## 3R-WS2 in R3m
rev-vdW-DF2 results
volume: 18.0 Å³ per atom
experiment: volume = 17.74 Å³/atom (diffraction)

## MgSe2O5 in C2/c
PBEsol results
lattice constant a: 7.933 Å
lattice constant b: 10.66 Å
lattice constant c: 5.574 Å
density: 4.114 g/cm³
mean distance to the nearest neighbour: 1.757 Å
β of the conventional cell: 116.0 °

## SnSi4 in Cm, +1% biaxial strain in (010), no Poisson relaxation
PBE results
mean distance to the nearest neighbour: 2.427 Å
shortest distance from Sn to its first shell of neighbours: 2.576 Å
longest distance from Sn to its first shell of neighbours: 2.641 Å

## NaLi5P2 in P3m1, (0001) biaxial strain, ε = +2%
PBEsol results
calculated smallest direct gap: 1.720 eV

## Sn2GeSiO8 in R3m
r²SCAN results
remark: doubtful
hole mass (harmonic mean over directions): 2.856 m_e

## AuRuC2O6 in R-3
LDA results
density: 6.721 g/cm³
mean distance to the nearest neighbour: 1.471 Å
lattice constant a: 4.766 Å
lattice constant c: 15.75 Å
mean distance from the Ru site to its 6 nearest neighbours: 2.012 Å

## TaTi2Al6 in C222
r²SCAN results
density: 4.873 g/cm³
mean distance to the nearest neighbour: 2.707 Å
lattice constant a: 5.025 Å
lattice constant b: 8.541 Å
lattice constant c: 6.965 Å
mean distance from the Ta site to its 10 nearest neighbours: 2.808 Å

## Sc2In2BN5 in Cm
PBEsol results
remark: doubtful
mean electronic relative permittivity: 8.484
long-wavelength refractive index (mean over directions): 2.913

## BiTaN2Cl2 in Cmmm
PBE results
remark: doubtful: the k-mesh, or the interpolation on it, may be too coarse
density of states within about 0.2 eV of the Fermi level: 0.197 states/eV per atom

## Ni2PAs in Amm2, (001) biaxial strain, ε = -1%
PBEsol results
volume: 12.9 Å³ per atom

## gamma′-NiFe3N
MACE-MPA-0 (machine-learned potential) results
energy of formation: -0.09 eV per atom

## Mg4HfSiO8 in F-43m
MACE-MPA-0 (machine-learned potential) results
shear modulus (Hill average): 68.63 GPa
Young's modulus (Hill average): 178.6 GPa
elastic constant C11: 224.4 GPa
elastic constant C12: 112.0 GPa
elastic constant C44: 78.41 GPa
Poisson's ratio (Hill average): 0.301

## Sn6As3I2Cl in C2/m, at 0.5 GPa
MACE-MPA-0 (machine-learned potential) results
volume: 29.9 Å³ per atom

## CuAgCl2 in P-4m2
AM05 results
mean electron mass: 0.20 electron masses

## La2RuAlO6 in I4/m, +1% biaxial strain in (001), no Poisson relaxation
PBE results
calculated band gap: 0.00 eV

## Sc2InGaO6 in R3, (0001) biaxial strain, ε = -0.75%
PET-OMat-S (machine-learned potential) results
volume: 11.7 Å³ per atom